First-principles data

Task: estimate the DFT-PBEsol result for α-tungsten(VI) oxide (P4/nmm, no. 129).
Answer: mean atomic volume 13.9 A^3/atom
In experiments on it, the volume is 13.83 Å³/atom (diffraction).

Q: What does DFT (LDA) give for AlCu (P-6m2, no. 187) (+1.6% equibiaxial strain in (0001))?
A: The a is 2.775 angstrom, the lattice parameter c is 3.944 angstrom, the crystal density is 5.715 g cm⁻³, the mean nearest-neighbor separation is 2.541 angstrom, the minimum first-shell coordination distance d_min of Al is 2.541 angstrom and the maximum distance from Al to its first-shell neighbors is 2.775 angstrom.
When unstrained AlCu (body-centered orthorhombic) is measured, the density is 5.13 g/cm³.

Task: estimate the DFT-PBEsol result for GeSi13 (Cm) (-3% biaxial strain in the (001) plane).
Answer: a 12.39 angstrom, lattice parameter b 3.741 angstrom, lattice parameter c 11.80 angstrom, crystal density 2.672 g cm⁻³, mean nearest-neighbor separation 2.315 angstrom and minimum first-shell coordination distance d_min of Ge 2.351 angstrom

Task: estimate the DFT-PBEsol result for K2AuAs (Cmcm, no. 63) (+1% equibiaxial strain in (001)).
Answer: mean atomic volume 29.1 A^3/atom

Task: estimate the SevenNet-l3i5 (machine-learned potential) result for indium(III) nitride (at 0.5 GPa).
Answer: mean atomic volume 16.0 A^3/atom
In experiments on InN (P63mc) at ambient pressure, the volume is 15.39 Å³/atom (diffraction).

Q: What does DFT-HSE06 give for ScGaAs2 (P3m1, no. 156)?
A: The calculated direct gap E_g,dir is 1.542 eV.

Task: estimate the DFT-r2SCAN result for Ga4PN3 (P-43m).
Answer: mean atomic volume 13.4 A^3/atom

Q: What does rVV10 give for boron nitride (P63/mmc, no. 194) (under biaxial strain of +2% in the (0001) plane, other dimensions fixed)?
A: The mean nearest-neighbor separation is 1.482 angstrom, the minimum first-shell coordination distance d_min of N is 1.482 angstrom and the maximum distance from N to its first-shell neighbors is 1.482 angstrom.

Task: estimate the MACE-MPA-0 (machine-learned potential) result for TiTaNi2Si4 (P2/m, no. 10).
Answer: compression modulus 163 GPa

Q: What does HSE06@PBE give for an ultrathin sheet of Sn3PbO4 (uniaxial strain of +0.8% in the sheet plane, transverse to the shortest primitive vector) (remark: doubtful)?
A: The conduction band minimum below the vacuum level is 2.45 eV.

Task: estimate the MS2 result for titanium orthosilicate (C2, no. 5) (+1% equibiaxial strain in (001)) (remark: doubtful).
Answer: harmonic average of the effective mass of holes over crystal directions 1.885 mₑ

Q: What does SevenNet-0+D3(BJ) (machine-learned potential) give for CaPbSn2O6 (P4/mmm, no. 123) (remark: without LO-TO splitting)?
A: The highest optical phonon frequency at Γ is 799 cm-1.

Task: estimate the PET-MAD-S 1.6 (machine-learned potential) result for ordered Ge1.5Si1.5N4 (R3, no. 146) (-1.6% equibiaxial strain in (0001)).
Answer: elastic strain energy 9.148 meV atom⁻¹ and avg. in-plane stress (+ = tension) -9.122 GPa

Q: What does DFT-PBE give for HfCo6Ge6 (P6/mmm, no. 191) (-1.6% strain applied along the [1-100] axis)?
A: The electronic density of states near the Fermi level (within about 0.4 eV) is 0.736 states/eV per atom, the elastic strain energy is 2.874 meV atom⁻¹ and the stress along the uniaxial loading direction (positive for tension) is -4.263 GPa.

Task: estimate the DFT-PBE result for ZrWN2 (P-6m2, no. 187).
Answer: electronic density of states near the Fermi level (within about 0.2 eV) 0.146 states/eV per atom

Task: estimate the PET-OMAD-S (machine-learned potential) result for zinc germanium nitride (R-3m, no. 166).
Answer: min. optical phonon freq. at Γ (imag. as negative) 102.6 cm-1

Q: What does PET-OMat-S (machine-learned potential) give for cubic perovskite lead hafnate (under 4 GPa pressure, Pm-3m starting geometry)?
A: The mean atomic volume is 14.0 A^3/atom.
When PbHfO3 (Pbam) at ambient pressure is measured, the volume is 13.97 Å³/atom (diffraction).

Q: What does LAK give for IrPtPd2Si4 (Pm)?
A: The mean atomic volume is 15.1 A^3/atom.

Q: What does PBE+D3(BJ) give for hcp Ag (P63/mmc) (-3.6% biaxial strain in the (0001) plane, other dimensions held) (remark: doubtful)?
A: The elastic strain energy is 41.36 meV atom⁻¹.

Task: estimate the optB88-vdW result for ordered W0.25Mo0.75S2 (Imm2, no. 44) (-0.5% equibiaxial strain in (010)).
Answer: mean atomic volume 18.5 A^3/atom

Q: What does DFT-PBEsol give for cubic BTO (-0.8% equibiaxial strain in (001))?
A: The mean atomic volume is 12.5 A^3/atom.
As measured, unstrained BaTiO3 (Pm-3m) has a volume of 12.89 Å³/atom (diffraction).

Task: estimate the DFT (LDA) result for MnFe (Pm-3m).
Answer: calculated band gap E_g 0.00 eV

Task: estimate the DFT-PBE result for chalcopyrite BeSiN2 (I-42d) (+2.4% uniaxial strain along [001]).
Answer: mean atomic volume 8.6 A^3/atom
When unstrained BeSiN2 (Pna21) is measured, the volume is 8.36 Å³/atom (diffraction).

Q: What does DFT-HSE06 give for příbramite (CuSbSe2) (Pnma) (+3% biaxial strain in the (001) plane)?
A: The calculated band gap E_g is 1.08 eV.
When CuSbSe2 (orthorhombic, Pnma) is measured, the optical gap is 1.05 eV (single crystal, solvothermally grown).